First-principles data

NaLaP2S6 (P-31c) / DFT-r2SCAN / cell volume per atom: 26.2 A^3/atom
Ta5W11 (Pm) / r2SCAN+rVV10 / cell volume per atom: 16.3 A^3/atom
Ca4Al6O12Se (I-43m) / DFT-r2SCAN / cell volume per atom: 16.2 A^3/atom
BiCuPdS3 (P2_12_12_1) / r2SCAN+rVV10 / cell volume per atom: 20.0 A^3/atom
TlBSe3 (Cc) / DFT-r2SCAN / cell volume per atom: 25.1 A^3/atom [observed: volume = 24.00 Å³/atom (diffraction)]
Ca7MnSn4Se16 (C2/m) / HSEsol / cell volume per atom: 27.3 A^3/atom
LiSc2GaO (P4/mmm) / DFT-r2SCAN / cell volume per atom: 14.9 A^3/atom
Zr3Cu4Si6 (I4/mmm) / DFT-r2SCAN / cell volume per atom: 14.9 A^3/atom [observed: volume = 15.17 Å³/atom (diffraction)]
Ni5Ga2Sb (I4/mmm) / DFT-r2SCAN / cell volume per atom: 12.3 A^3/atom
Nd2Cd7 (P-3m1) / DFT-r2SCAN / cell volume per atom: 23.8 A^3/atom
Cu2HgSnTeSe3 (Cm) / DFT-r2SCAN / cell volume per atom: 26.0 A^3/atom
ZnMn3O7·3H2O (R-3) / r2SCAN+U+rVV10 / cell volume per atom: 8.3 A^3/atom [observed: volume = 8.52 Å³/atom (diffraction)]
Er3CuGeS7 (P6_3) / r2SCAN+rVV10 / cell volume per atom: 19.7 A^3/atom
Zn3BeSe4 (I-42m) / DFT (LDA) / cell volume per atom: 20.1 A^3/atom
Sr12Ga14O33 (I-4) / DFT-r2SCAN / cell volume per atom: 17.0 A^3/atom
AuGeTe (Pbcn) / r2SCAN+D4 / cell volume per atom: 26.2 A^3/atom
NaLuTi2O6 (Pmc21) / DFT-r2SCAN / cell volume per atom: 10.9 A^3/atom
AlTeI (Pnma) / DFT-HSE06 / cell volume per atom: 39.8 A^3/atom
Nb36PdSi23 (Pmm2), no spin / DFT-r2SCAN / cell volume per atom: 15.9 A^3/atom
Ti3Co4Cu (P4/mmm) / DFT-r2SCAN / cell volume per atom: 12.7 A^3/atom
Ni2Mo3Se4 (P-1) / DFT-r2SCAN / cell volume per atom: 19.4 A^3/atom
MgCdZn2S4 (I-42m) / r2SCAN+rVV10 / cell volume per atom: 21.4 A^3/atom
Ge3Te4 (R-3m) / r2SCAN+D4 / cell volume per atom: 27.4 A^3/atom
KCuSe (P63/mmc) / HSEsol / cell volume per atom: 23.6 A^3/atom [observed: volume = 24.06 Å³/atom (diffraction)]